Simulation summary

Compound; Space group; Case; Functional; Remark; Result; measured
wurtzite AlSb; -; -; r²SCAN0; -; calculated smallest direct gap 2.555 eV; AlSb (zincblende, F-43m): smallest direct gap = 2.22 eV (298 K, electroreflectance)
rock-salt RbF; Fm-3m; -2% biaxial strain in the (110) plane; DFT-PBE; -; volume 23.1 Å³/atom; unstrained RbF (Fm-3m): volume = 22.43 Å³/atom (diffraction)
trigonal Se; P3221; -2.25% uniaxial strain along [11-20]; MACE-MPA-0+D3(BJ) (machine-learned potential); doubtful: it relaxed to a cell whose proportions differ from the given one's by over 8%; volume 28.5 Å³/atom; unstrained Se (P3221): volume = 27.10 Å³/atom (diffraction)
trigonal CsCu3O2; P-3m1, #164; -; PBE+U; -; lowest optical phonon at the zone centre (negative if imaginary) 32.13 cm⁻¹; -
orthorhombic tridymite (SiO2); C222_1, #20; -; DFT-PBEsol; -; volume 15.3 Å³/atom; volume = 15.08 Å³/atom (diffraction)
monoclinic VPtS4; P2/m, #10; -; PBE+D3(BJ); -; "density 5.957 g/cm³; mean distance to the nearest neighbour 2.373 Å; lattice constant a 5.117 Å; lattice constant b 3.407 Å; lattice constant c 5.984 Å; β of the conventional cell 90.07 °"; -
cubic ordered Sn0.125Si0.875; P-43m, #215; -1% biaxial strain in the (001) plane; DFT-PBE; -; "density 3.000 g/cm³; mean distance to the nearest neighbour 2.402 Å; shortest distance from Sn to its first shell of neighbours 2.537 Å; longest distance from Sn to its first shell of neighbours 2.537 Å; strain normal to the (001) plane 0.764 %"; -
rhombohedral IrPt2NiSi2; R-3m, #166; at 4 GPa; DFT (LDA); -; density of states within about 0.2 eV of the Fermi level 0.626 states/eV per atom; -
RuCo2NiSi8; R3m; -; DFT-PBE; -; "lattice constant a 3.810 Å; lattice constant c 38.62 Å; density 5.153 g/cm³; mean distance to the nearest neighbour 2.317 Å; shortest distance from Ni to its first shell of neighbours 2.340 Å; longest distance from Ni to its first shell of neighbours 2.378 Å"; -
monoclinic GaAl2Sb3; Cm, #8; -; DFT-PBEsol; -; volume 29.1 Å³/atom; -
Ge3C; P3m1; -; vdW-DF-C09; -; formation energy 0.60 eV/atom; -
hexagonal TiNbAlC; P-6m2, #187; P-6m2 order with 33% unlike pairs; optB88-vdW; -; volume 14.3 Å³/atom; -